First-principles data

Calculations on a neutral Mo vacancy (next to 2 Mo, 2 Nb and 4 W) in NbW$_2$Mo$_5$ intermetallic (space group I4/mmm, no. 139) (32-atom supercell, referenced to the pure elements) with PBEsol yield a formation energy of 3.6 eV.
Calculations on a Br atom occupying a Cl lattice site in elpasolite Cs$_2$NaBiCl$_6$ (sublattice concentration 1/18) with PBEsol yield a calculated widest gap near the Fermi level of 3.597 eV and a calculated gap between filled and empty levels of 3.597 eV. When undoped Cs2NaBiCl6 (Fm-3m) is measured, the optical gap is 3.1 eV (powder, diffuse reflectance).
Calculations on a P atom occupying a N lattice site in zirconium aluminum nitride (Zr$_5$Al$_3$N) (space group P6$_3$/mcm, no. 193) (sublattice concentration 1/4) with GAM (remark: doubtful: it includes the strain energy of another functional's geometry) yield a substitution energy of 0.8 eV.
With PBEsol, we obtain for AgBiSb$_2$Te$_4$ (space group I4/mmm, no. 139) a volume of 29 Å³ per atom.
Calculations on a Ru atom occupying an Ir lattice site (site 1 of 2) in Sc$_4$Ir$_3$Ni intermetallic (space group I4/mmm, no. 139) (sublattice concentration 1/12) with OFR2 (remark: doubtful: it includes the strain energy of another functional's geometry) yield a substitution energy of 0.9 eV.
Calculations on a Rh atom occupying a Fe lattice site (next to 8 Fe) in iron silicide (Fe$_3$Si) (space group Fm$\bar{3}$m, no. 225) (sublattice concentration 1/24) with PBEsol+DMFT yield a largest lasting moment of a d shell in the paramagnet of 2.349 μB and a largest instantaneous moment of a d shell of 2.614 μB.
Calculations on the (100) surface of LaPdAuSn$_2$ intermetallic (space group P4/nmm, no. 129) (6.9 Å thick) with r²SCAN+SOC yield a work function of 4.1 eV.
Calculations on a neutral Sb vacancy in Sc$_4$SnC$_2$Sb (space group P$\bar{6}$m2, no. 187) (supercell of 32 atoms) with PBEsol yield a density of states within about 0.4 eV of the Fermi level of 0.368 states/eV per atom.